DFT results

- BaSr4Mg in P4/mmm: r²SCAN V/N 51.8 Å³/atom
- ScSeF in C2/m: HSE06+D3(BJ) V/N 17.3 Å³/atom
- HfNb2Ru3N6 in P312: PBEsol V/N 10.2 Å³/atom
- zirconium monosulfide in P4/nmm: HSE06 V/N 17.7 Å³/atom; vs experiment: volume 19.88 Å³/atom (diffraction)
- Ti3Te in Pm-3n: PBEsol V/N 16.8 Å³/atom
- chalcopyrite CuBSe2 in I-42d, -3% uniaxial strain along [110]: r²SCAN V/N 16.6 Å³/atom
- NbHf2C3 in C2/m: HSE06 V/N 12.0 Å³/atom
- YScO2H2 in P-4m2: MACE-MPA-0 (machine-learned potential) V/N 10.9 Å³/atom
- RuMo2W3 in P4/mmm: MS0 V/N 15.3 Å³/atom
- ordered Mg0.25Cd0.75Te in Amm2: MS-PBEl V/N 35.3 Å³/atom
- BaPdPt2O6 in Cmmm: PBEsol V/N 12.7 Å³/atom
- InWTi2 in P4/mmm, +2% [110] uniaxial strain: HSE03+SOC V/N 17.5 Å³/atom
- zinc oxide in P42/mnm: rigid-ion Morse (force field) V/N 12.1 Å³/atom; vs experiment: ZnO (P63mc): volume 11.90 Å³/atom (293 K, diffraction)
- SnZnAu2Mg in P3m1: r2SCAN+SOC V/N 19.7 Å³/atom
- LiNbO3-type zinc metagermanate in R3c: r2SCAN+D3(BJ)-ATM V/N 9.4 Å³/atom
- ordered Sc0.25Ga0.25Al0.5N in Cm, -2% [001] uniaxial strain: r²SCAN V/N 11.6 Å³/atom
- YNaSSe in R3m: LAK V/N 24.5 Å³/atom
- ordered TiSi0.5Sn0.5 in I-4m2: optPBE-vdW V/N 17.3 Å³/atom
- ordered In0.6Ga0.4As0.8Sb0.2 in R3m, at 4.5 GPa: HISS V/N 25.3 Å³/atom
- Pt3Nb2Ta in P4/mmm: r²SCAN V/N 16.1 Å³/atom
- Ta2Ge in I4/mmm: PET-MAD-S 1.6 (machine-learned potential) V/N 17.2 Å³/atom
- Cd2SnPbPSb3 in P1: TM V/N 32.3 Å³/atom
- Cs2KAlCl6 in Fm-3m: LDA V/N 27.3 Å³/atom
- ZnNa2SiTe4 in I-4: HSE06 V/N 33.2 Å³/atom
- ZnCaSi2N4 in I-4: PBEsol V/N 11.2 Å³/atom
- Sc2ZnGeN4 in I-4, +2.4% biaxial strain in the (110) plane: PBEsol V/N 13.0 Å³/atom
- Hg6SeTe5 in Pmm2: PET-MAD-S 1.6 (machine-learned potential) V/N 34.6 Å³/atom
- Zn2CdSTe2 in I-4m2, +1.5% [001] uniaxial strain: vdW-DF-C09 V/N 26.6 Å³/atom
- AsP3 in R3: PET-OMAD-S (machine-learned potential) V/N 18.9 Å³/atom
- YCsO2 in P63/mmc: TM V/N 18.3 Å³/atom
- NaClF2 in R-3m: r²SCAN V/N 16.8 Å³/atom
- Ni3Sn in I4/mmm: TM V/N 12.4 Å³/atom; vs experiment: Ni3Sn (Fm-3m): volume 13.37 Å³/atom (diffraction)